Computed values

ordered MoSe1.75Te0.25 in #6, +3% biaxial strain in the (001) plane by SevenNet-0+D3(BJ) (machine-learned potential) → atomic volume 21 A^3/atom
CdGeSe2 in I4/mcm by rev-vdW-DF2 → atomic volume 23 A^3/atom
B4N3P in #156 by GGA-PBEsol → atomic volume 7 A^3/atom
antifluorite Na2Se in #225, -2% uniaxial strain along [001] by LDA → atomic volume 24 A^3/atom; vs expt.: unstrained Na2Se (Fm-3m): volume = 26.31 Å³/atom (diffraction)
CaCr2Ge2O8 in #165 by PBE+U → atomic volume 15 A^3/atom
1T-NbSe2 in #164 by rVV10 → atomic volume 23 A^3/atom; vs expt.: NbSe2 (P-6m2): volume = 21.56 Å³/atom (diffraction)
InPbSi in #194 by SCAN → atomic volume 24 A^3/atom
LuReNiAl in #216, +1.2% biaxial strain in the (001) plane by PET-MAD-S 1.6 (machine-learned potential) → atomic volume 16 A^3/atom
GaAl2B3N6 in #8 by SevenNet-l3i5+D3(BJ) (machine-learned potential) → atomic volume 9 A^3/atom
PdAuBi8 in C222, -1% biaxial strain in the (100) plane by r²SCAN → atomic volume 29 A^3/atom
Sb4NI in #156 by rev-vdW-DF2 → atomic volume 26 A^3/atom
Zr4CoAu in #97 by PET-MAD-S 1.6 (machine-learned potential) → atomic volume 20 A^3/atom
In3GaSe3S in #156, at 2 GPa by r2SCAN+D3(BJ) → atomic volume 26 A^3/atom
cubic BaCl2 in Fm-3m by PBE+D3(BJ) → atomic volume 32 A^3/atom; vs expt.: volume = 32.95 Å³/atom (diffraction)
Ba2Au3Sb3O8 in #155 by SevenNet-0 (machine-learned potential) → atomic volume 17 A^3/atom
MoVN2 in #187 by GGA-PBE → atomic volume 9 A^3/atom